Computed values

- Y(SeO4)F in C2/m, No. 12: r²SCAN calculated lowest direct bandgap 5.08 eV
- Sn4SeS3 in Pm, No. 6: r²SCAN+rVV10 calculated lowest direct bandgap 1.23 eV, calculated band gap with SOC 0.83 eV [measured: SnS0.75Se0.25 (alloy, orthorhombic, Pnma): smallest direct gap = 1.2 eV (film, UV-Vis transmission)]
- WMoS4 in Amm2, No. 38: r²SCAN+rVV10 calculated lowest direct bandgap 1.77 eV, calculated band gap with SOC 1.07 eV [measured: Mo0.5W0.5S2 (alloy, 2H, P63/mmc): smallest direct gap = 1.94 eV (80 K, reflectance spectroscopy); WMoS4 (alloy, P63/mmc): band gap = 1.4 eV (photoluminescence at ambient conditions)]
- Bi2ZnO4 in C2/m, No. 12: r²SCAN calculated lowest direct bandgap 2.50 eV, calculated band gap with SOC 2.14 eV
- Ba2YScO5 in Cmc21, No. 36: r²SCAN calculated lowest direct bandgap 3.76 eV
- hexagonal elpasolite Cs2NaAlF6: r²SCAN calculated lowest direct bandgap 7.97 eV
- Ag2HgSiO4 in Fmm2, No. 42: r²SCAN calculated lowest direct bandgap 0.40 eV, calculated band gap with SOC 0.00 eV
- ZnGeTeO6 in P312, No. 149: r²SCAN calculated lowest direct bandgap 2.92 eV, calculated band gap with SOC 2.70 eV
- BaSmCuS3 in Cmcm, No. 63: r²SCAN (remark: 4f levels left out) calculated lowest direct bandgap 1.56 eV
- ThNBr in P4/nmm: r²SCAN+rVV10 calculated lowest direct bandgap 3.03 eV, calculated band gap with SOC 2.85 eV
- ZnInAlF6 in Imma: r²SCAN calculated lowest direct bandgap 4.41 eV
- Ga2Al2Sb2O9 in Pbam, No. 55: r²SCAN calculated lowest direct bandgap 3.31 eV, calculated band gap with SOC 3.21 eV
- SrFeP2O7 in P21/c, No. 14: r²SCAN+U calculated lowest direct bandgap 3.48 eV
- SrGaF5 in C2/c, No. 15: r²SCAN calculated lowest direct bandgap 6.88 eV
- Ca2TiNbO6 in P21/m, No. 11: r²SCAN+U calculated lowest direct bandgap 0.51 eV
- Hg3BeTe4 in P-43m, No. 215: r²SCAN+rVV10 calculated lowest direct bandgap 0.52 eV, calculated band gap with SOC 0.27 eV
- Ba3Al2P4 in Pnma: r²SCAN+rVV10 calculated lowest direct bandgap 1.60 eV
- BiMnSbO6 in P-31c: r²SCAN+U calculated lowest direct bandgap 1.80 eV, calculated band gap with SOC 1.50 eV
- Y2HfS5 in Pnma, No. 62: r²SCAN calculated lowest direct bandgap 1.55 eV, calculated band gap with SOC 1.53 eV
- La6WO12 in R-3, No. 148: r²SCAN calculated lowest direct bandgap 3.61 eV, calculated band gap with SOC 3.49 eV
- MoSeS in P-3m1, No. 164: r²SCAN+rVV10 calculated lowest direct bandgap 1.62 eV
- MnTi2O5 in Cmcm, No. 63: r²SCAN+U calculated lowest direct bandgap 2.00 eV
- Cr2VS4 in C2/m: r²SCAN calculated lowest direct bandgap 0.71 eV
- K3Gd(BH4)6 in P21/c, No. 14: r²SCAN calculated lowest direct bandgap 4.39 eV
- ThCu2P2 in P-3m1, No. 164: r²SCAN calculated lowest direct bandgap 0.70 eV, calculated band gap with SOC 0.21 eV
- TlCr2V3S8 in Cm, No. 8: r²SCAN calculated lowest direct bandgap 0.55 eV, calculated band gap with SOC 0.46 eV
- KFeMo2O8 in P-3m1, No. 164: r²SCAN+U calculated lowest direct bandgap 2.92 eV
- Sr3AgSbO6 in R-3c: r²SCAN calculated lowest direct bandgap 2.70 eV, calculated band gap with SOC 2.43 eV
- Ba3Fe2O8 in C2/m, No. 12: r²SCAN+U calculated lowest direct bandgap 0.68 eV
- LiScO2 in I41/amd, No. 141: r²SCAN calculated lowest direct bandgap 4.54 eV
- EuAl2S4 in Cccm, No. 66: r²SCAN calculated lowest direct bandgap 1.16 eV
- scheelite-type YVO4: r²SCAN calculated lowest direct bandgap 3.17 eV [measured: YVO4 (I41/amd): optical gap = 3.7 eV (powder, 295 K, inflection point of the photoluminescence excitation edge)]